Volume: calculated and measured

Na2Re3S6 (C2/c): calculated: r²SCAN 20.19 Å³/atom | lab: 19.76 Å³/atom (diffraction)
C18H20N2O4S2 (P-1): calculated: r2SCAN+rVV10 9.31 Å³/atom | lab: 10.05 Å³/atom (293 K, diffraction)
C18H18Bi2Br6S4 (P-1): calculated: r2SCAN+rVV10 14.51 Å³/atom | lab: 14.86 Å³/atom (100 K, diffraction)
FeUO4 (Pbcn): calculated: r²SCAN 12.48 Å³/atom | lab: 12.42 Å³/atom (diffraction)
Hg11Ga4As4Br16 (C2/m): calculated: r2SCAN+rVV10 31.89 Å³/atom | lab: 31.84 Å³/atom (diffraction)
Cu2(OH)3Cl (P21/m): calculated: r2SCAN+rVV10 10.68 Å³/atom; r2SCAN+U+rVV10 10.66 Å³/atom | lab: 10.92 Å³/atom (diffraction)
GeP (C2/m): calculated: PET-OMAD-S+D3(BJ) (machine-learned potential) 18.56 Å³/atom; SevenNet-l3i5+D3(BJ) (machine-learned potential) 18.93 Å³/atom; MACE-MPA-0+D3(BJ) (machine-learned potential) 20.73 Å³/atom; PBE+D3(BJ) 19.73 Å³/atom; PET-OMat-S+D3(BJ) (machine-learned potential) 19.48 Å³/atom | lab: 20.75 Å³/atom (90 K, diffraction)
Ba2CaIrO6 (Fm-3m): calculated: HSE 14.56 Å³/atom; r²SCAN 14.66 Å³/atom; GGA-PBE 14.97 Å³/atom; r2SCAN+rVV10 14.48 Å³/atom; GGA-PBEsol 14.42 Å³/atom | lab: 14.63 Å³/atom (298 K, diffraction)